First-principles data

B3LYP gives A-type dicerium trioxide a spin contribution to the Ce magnetic moment of 0.93 Bohr magnetons.

RPBE predicts that karrooite (magnesium dititanate) has an orientation-averaged shear modulus G of 68.0 GPa, a Young's modulus of a randomly oriented polycrystal of 177 GPa, a Poisson's ratio (polycrystalline average) of 0.302, an elastic tensor component C11 of 279 GPa, an elastic tensor component C12 of 135 GPa and an elastic tensor component C13 of 97.0 GPa. Measurements on MgTi2O5 (Cmcm) find a Young's modulus of 250 GPa (298 K).

vdW-DF2 gives NiNb₂O₆ (nickel(II) niobate) (Pbcn, orthorhombic) a V/N of 12.0 Å^3/atom. Experiment gives it a volume of 11.16 Å³/atom (diffraction).

SCAN gives vanadium aluminium carbide MAX phase an elastic tensor component C33 of 340 GPa, an elastic tensor component C44 of 158 GPa and an elastic tensor component C66 of 132 GPa.

BEEF-vdW predicts that trirutile cobalt(II) antimonate has a spin contribution to the Co magnetic moment of 2.54 Bohr magnetons. Experimentally, it has an ordered moment of 3.3 μB (for Co, give or take 0.2, extrapolated to 0 K, by neutron diffraction).

DFT (PBEsol) gives Ag₂Y (I4/mmm, tetragonal) a V/N of 20.5 Å^3/atom.

optB88-vdW predicts that CrF₂ (chromous fluoride) (P2₁/c, monoclinic) has a calculated energy gap of 1.25 eV.

DFT (PBE) predicts that Tl₃PS₄ (thallium tetrathiophosphate) (Pnma, orthorhombic) has a V/N of 29.5 Å^3/atom. Experiment gives it a volume of 26.53 Å³/atom (diffraction).

AM05 predicts that RbClO₃ (rubidium chlorate) (R3m, rhombohedral) (remark: it relaxed far from the starting structure) has a calculated energy gap of 5.46 eV.

optB88-vdW predicts that CrBr₃ (chromic bromide) (R-3, rhombohedral) has an enthalpy of formation of -0.84 eV per atom. Measurements on it find a formation enthalpy of -433 kJ/mol (298 K).

optB88-vdW gives rutile cobaltous fluoride an orientation-averaged shear modulus G of 31.9 GPa, a Young's modulus of a randomly oriented polycrystal of 87.3 GPa, a Poisson's ratio (polycrystalline average) of 0.369, an elastic tensor component C11 of 123 GPa, an elastic tensor component C12 of 106 GPa and an elastic tensor component C13 of 89.7 GPa. When it is measured, the shear modulus is 37.71 GPa (rutile, 298 K, Hill average from single-crystal elastic constants, ultrasonic pulse) and the Poisson's ratio is 0.347 (rutile, 298 K, Hill average from single-crystal elastic constants, ultrasonic pulse).

vdW-DF-cx predicts that Mn₃O₈Ta₂ (I4₁/a, tetragonal) has an enthalpy of formation of -2.24 eV per atom.